When trigonal HgCuKF<sub>6</sub> (#149) is calculated with r²SCAN, the V/N is 16.7 Å³ per atom.
When Rb2Ni3S4 (Fmmm) is calculated with r²SCAN, the V/N is 22.3 Å³ per atom.
We ran r2SCAN+rVV10 on Sr4SBr6 (P42/nmc) and found that its V/N is 33.7 Å³ per atom.
We ran r²SCAN on rhombohedral Re<sub>2</sub>YBa<sub>4</sub>O<sub>12</sub> (#166) and found that its V/N is 14.6 Å³ per atom.
When monoclinic MnCsS<sub>2</sub> (#15) is calculated with r2SCAN+rVV10, the V/N is 30.1 Å³ per atom.
When Zr2RhAl (Amm2) is calculated with r²SCAN, the V/N is 19.0 Å³ per atom.
We ran r²SCAN on ZrNiIn (P-62m) and found that its V/N is 17.7 Å³ per atom.
When hexagonal Zn<sub>6</sub>LaBa<sub>2</sub> (#191) is calculated with r²SCAN, the V/N is 26.2 Å³ per atom.
When La2ZnIn2 (C2/m) is calculated with r²SCAN, the V/N is 28.3 Å³ per atom.
When orthorhombic ordered Cs<sub>0.75</sub>K<sub>0.25</sub>Se (#71) is calculated with r2SCAN+rVV10, the V/N is 41.6 Å³ per atom.
We ran r²SCAN on orthorhombic YCe<sub>3</sub>N<sub>4</sub> (#65) and found that its V/N is 15.9 Å³ per atom.
When Hf6NiP2 (P-62m) is calculated with r²SCAN, the V/N is 17.9 Å³ per atom.
When cubic BiPtCa (#216) is calculated with r2SCAN+rVV10, the V/N is 25.3 Å³ per atom.
When hexagonal barium telluride (BaTe) (#194) is calculated with r2SCAN+rVV10, the V/N is 42.9 Å³ per atom. When BaTe (Fm-3m) is measured, the volume is 42.62 Å³/atom (diffraction).
We ran r²SCAN on Mg2Ir3Si (R-3m) and found that its V/N is 15.5 Å³ per atom.
We ran r2SCAN+rVV10 on monoclinic Hg<sub>3</sub>Se<sub>2</sub>Br<sub>2</sub> (#12) and found that its V/N is 28.9 Å³ per atom. Experimentally, it has a volume of 28.79 Å³/atom (diffraction).
When trigonal GaPtNiSc (#164) is calculated with r²SCAN, the V/N is 15.7 Å³ per atom.
When triclinic Nb<sub>2</sub>TaMg<sub>2</sub>O<sub>8</sub> (#2) is calculated with r²SCAN, the V/N is 11.2 Å³ per atom.
When CoNi9Al2 (P-1) is calculated with r²SCAN, the V/N is 10.9 Å³ per atom.
We ran r²SCAN on orthorhombic Al<sub>5</sub>Au<sub>2</sub>Sr (#71) and found that its V/N is 19.5 Å³ per atom.
We ran r²SCAN on orthorhombic PtIr<sub>5</sub>W<sub>2</sub> (#38) and found that its V/N is 14.6 Å³ per atom.
When Ca2Rh3IrSn4 (P-4m2) is calculated with r²SCAN, the V/N is 21.3 Å³ per atom.
We ran r²SCAN on Ni2CuZn (P4/mmm) and found that its V/N is 11.2 Å³ per atom.
We ran r²SCAN on Hf4TaN4 (I4/m) and found that its V/N is 12.5 Å³ per atom.